DFT results

At the mTASK level, cubic antiperovskite Ca3GeO (space group #221) shows a strong optical absorption onset E_onset at 10 μm⁻¹ of 1.661 eV, a spectral reflectance at 589 nm of 28.79 %, an optical constant n at 589 nm of 3.081, an extinction coefficient at 589 nm of 0.807, an optical constant n at 193 nm of 0.980 and an extinction coefficient at 193 nm of 1.820.
According to HSE06, PdAgF4 (space group C2/m) has a computed band gap of 0.0 eV.
At the PBEsol level, CoCu2Mo (space group #123) (on the lattice of MoCoNi2) shows a D(E) averaged from about 0.2 eV below to about 0.2 eV above EF of 1.577 states/eV per atom, an average band velocity magnitude at EF of 2.203 10⁵ m/s and a maximum local spin moment of 0.000 μB.
According to r2SCAN, Au2HgSe4Si (space group #31) has a computed band gap of 0.8 eV.
At the MACE-MPA-0 (machine-learned potential) level, Zr2CoAu3 (space group P4mm) shows an average volume per atom of 18 A^3/atom.
According to PBEsol, Co6MoNb (space group #123) has an aggregate shear-wave velocity VS of 3.524 km s⁻¹ and a Debye temperature derived from elastic moduli of 519.0 K.
According to PET-OMat-S (machine-learned potential), C5CrSn4 (space group #156) has a formation enthalpy of 0.8 eV/atom.
According to PBEsol+DMFT, AgCl6RbRu (space group #149) (on the lattice of KAgRuCl6) has a largest persistent d-electron local moment in the paramagnet of 1.744 μB and a maximum instantaneous local moment of a d shell of 2.122 μB.
At the MS-B86bl level, Mn2ZnGa (space group P4/mmm) shows a net magnetic moment μ of 1.4 Bohr magnetons per atom.
According to HSE06+D3, O6Pt2Sn (space group #12) (+3% shear strain between [001] and [010]) has a computed band gap of 3.3 eV.
At the SevenNet-0 (machine-learned potential) level, AlLu4Mg3 (space group #123) shows an elastic stiffness constant C44 of 20.62 GPa, a ν (Hill average) of 0.363, a polycrystalline longitudinal elastic wave velocity vl of 3.177 km s⁻¹, an aggregate shear-wave velocity VS of 1.471 km s⁻¹ and a Debye temperature derived from elastic moduli of 169.0 K.
At the r2SCAN level, Cu2Ta (space group #227) (+0.8% biaxial strain in the (110) plane) shows a computed band gap of 0.0 eV.
According to rVV10, C3H3BrN2O3 (space group #11) has an average volume per atom of 12 A^3/atom.
At the PET-OMAD-S (machine-learned potential) level, Al5As4Bi2In (space group #156) (on the lattice of InAl5As4Sb2) shows a Hill-averaged shear modulus GH of 21.87 GPa, a Young's modulus (Voigt–Reuss–Hill average) of 58.62 GPa, an elastic stiffness constant C11 of 86.61 GPa, an elastic stiffness constant C12 of 48.02 GPa, an elastic stiffness constant C13 of 41.67 GPa and an elastic stiffness constant C33 of 116.4 GPa.
At the r2SCAN level, BeMg3S2Se2 (space group R3m) (-2.25% biaxial strain in the (10-10) plane) (remark: doubtful) shows an effective mass of electrons of 0.45 m_0.
According to HSE06, BaBi2Ir (space group #63) has a D(E) averaged from about 0.2 eV below to about 0.2 eV above EF of 0.355 states/eV per atom.
According to PBEsol+SOC, NbO4V (space group #115) has a net magnetic moment μ of 0.3 Bohr magnetons per atom.
According to rSCAN, CdCsFeH6Rb (space group #156) (on the lattice of CsRbMgFeH6) has an effective mass of electrons of 1.67 m_0.
According to BEEF-vdW, InMn5 (space group #65) (+2% uniaxial strain along [010]) has a computed band gap of 0.0 eV.
At the N12 level, Ba2SrPbTe4 (space group P2/m) shows an average volume per atom of 39 A^3/atom.
At the PET-OMat-S+D3(BJ) (machine-learned potential) level, BiBr3 (space group #14) (+1% uniaxial strain along [010]) shows an average volume per atom of 36 A^3/atom. Experiment gives unstrained BiBr3 (C2/m) a volume of 36.37 Å³/atom (diffraction).
At the rev-vdW-DF2 level, Ge4Se3Te (space group #6) (-1.6% uniaxial strain along [010]) shows an effective mass of electrons of 0.23 m_0.
At the HSE06 level, CoNiPd2Sb8 (space group #2) shows a D(E) averaged from about 0.4 eV below to about 0.4 eV above EF of 0.329 states/eV per atom.
According to PBEsol, C (space group #63) has a computed minimum direct band gap of 3.506 eV. In the lab, C (diamond, Fd-3m) shows a smallest direct gap of 7.0 eV (approximate, optical spectrum threshold).
According to HLE17, CoTa (space group #123) (remark: not the ground state) has a D(E) averaged from about 0.2 eV below to about 0.2 eV above EF of 0.403 states/eV per atom, an average band velocity magnitude at EF of 5.273 10⁵ m/s, a spin polarization near the Fermi level of 17.23 % and a maximum local spin moment of 1.599 μB.
At the rev-vdW-DF2 level, ScPd5Al4 (space group P4/mmm) shows a computed band gap of 0.0 eV.
According to PET-OMat-S (machine-learned potential), CMn2P2Sr2 (space group #12) has a B0 of 70 GPa.
At the TM level, SiW2AlC2 (space group P63/mmc) shows a formation enthalpy of 0.1 eV/atom.
At the HSE06 level, Ti3V3MoCo (space group R3) shows a computed band gap of 0.0 eV.
At the LDA level, AlPtZr (space group #189) (remark: doubtful: it includes the strain energy of another functional's geometry) shows a formation enthalpy of -1.1 eV/atom.
At the MACE-MPA-0 (machine-learned potential) level, AgAl2Cu2Ni3 (space group #160) shows an average volume per atom of 13 A^3/atom.
At the HSE12s+SOC level, InPt2Y2 (space group #127) (+3% biaxial strain in the (001) plane, other dimensions held) shows a computed band gap of 0.0 eV.